Q: What does r2SCAN give for MnBe6Al2 (Imm2, #44)?
A: The energy gain of the FM state over the most stable alternative spin configuration is -222 meV per magnetic atom.

Task: estimate the PBEsol+DMFT at 600 K with a fixed double counting, paramagnetic result for Ti6N (R-3, #148) (double counting: fixed, bands: pbesol, kelvin: 600).
Answer: charge gap of the paramagnetic DMFT solution 0.0 eV, m*/m_band (DMFT) 1.18, Sommerfeld constant per formula unit calculated within DMFT 18.2 mJ/(mol K²), largest persistent on-site moment along one axis in the paramagnetic DMFT solution 0.07 μ_B and maximum instantaneous local moment along a single axis (DMFT) 1.63 μ_B

Task: estimate the PBEsol result for the (0001) surface of Mg2V3Mo6N12 (P-31m).
Answer: work function 2.47 eV

When LaCoO3 (R-3c) is measured, the formation enthalpy is -1232 kJ/mol, or -2.554 eV/atom (powder, 298.15 K, acid solution calorimetry).
Task: estimate the r2SCAN+U result for LaCoO3 (R-3c).
Answer: formation energy -2.54 eV per atom

Q: What does r2SCAN give for Mg2ZrO3 (P63/mmc, #194)?
A: The total magnetic moment per atom is 0.00 μB per atom.

Task: estimate the r2SCAN result for Zr3BN5 (P-6, #174).
Answer: crystallographic density Dx 5.09 g/cc, energy relative to competing phases 431 meV atom⁻¹ and cohesive energy (E_coh) 6.53 eV per atom

Task: estimate the r2SCAN+U result for GdNi3O6 (C2/m, #12).
Answer: formation energy -1.63 eV per atom

Task: estimate the r2SCAN result for Ca2VO4F (C2/c, #15).
Answer: formation energy -3.33 eV per atom

Q: What does r2SCAN+rVV10 give for Re2RuZn2P3 (Pm, #6)?
A: The mean atomic volume is 14.5 Å³ per atom.

Q: What does r2SCAN give for Nb3Mn2C (P4132, #213)?
A: The maximum local magnetic moment is 3.61 μ_B, the magnetisation μ0M is 0.00 T, the unsigned degree of spin polarisation at EF is 0.00 % and the energy gain of the FM state over the most stable alternative spin configuration is -142 meV per magnetic atom.

Q: What does r2SCAN+rVV10 give for Ru2P2Se (Pmn21, #31)?
A: The crystallographic density Dx is 7.47 g/cc, the cohesive energy (E_coh) is 5.19 eV per atom and the DOS at EF is 0.256 per eV per atom.

Q: What does r2SCAN+rVV10 give for the (112) facet of CuAu-I-type Ga2SbAs?
A: The specific surface energy is 0.71 J/m2.

Task: estimate the r2SCAN result for ZrTiVMn3 (P63mc, #186).
Answer: mean atomic volume 15.3 Å³ per atom

Task: estimate the r2SCAN result for SrNiAg (Pnma, #62).
Answer: mean atomic volume 21.9 Å³ per atom

In experiments on CaCO3 (Pnma), the formation enthalpy is -288.4 kcal/mol (aragonite, 298 K).
Q: What does r2SCAN give for CaCO3 (calcium carbonate) (Pnma, #62)?
A: The formation energy is -2.15 eV per atom.

Task: estimate the r2SCAN result for Cu2ZnI4 (I-42m).
Answer: bulk modulus K 23 GPa

Task: estimate the r2SCAN result for SrAl3B (Pmmm).
Answer: energy relative to competing phases 27 meV atom⁻¹ and DOS at EF 0.24 per eV per atom

Q: What does r2SCAN give for Sr2IrSiSe6 (Cmmm, #65)?
A: The formation energy is -0.93 eV per atom.

Q: What does r2SCAN give for FeCoAu2 (P4mm, #99)?
A: The mean atomic volume is 14.5 Å³ per atom.

Task: estimate the r2SCAN result for LaMnFeS4 (Imma, #74).
Answer: mean atomic volume 22.5 Å³ per atom

Task: estimate the HSE06 result for Cs2AgMnCl6 (I4/mmm, #139).
Answer: computed electronic band gap 1.19 eV

Q: What does r2SCAN give for CaScCF (R-3m)?
A: The total magnetic moment per atom is 0.00 μB per atom.

Q: What does r2SCAN give for K4Sr4TiNb4Tc3O24 (P-43m)?
A: The mean atomic volume is 12.5 Å³ per atom.

Q: What does r2SCAN+rVV10 give for InOF (indium oxyfluoride) (Pmmn, #59)?
A: The formation energy is -2.29 eV per atom.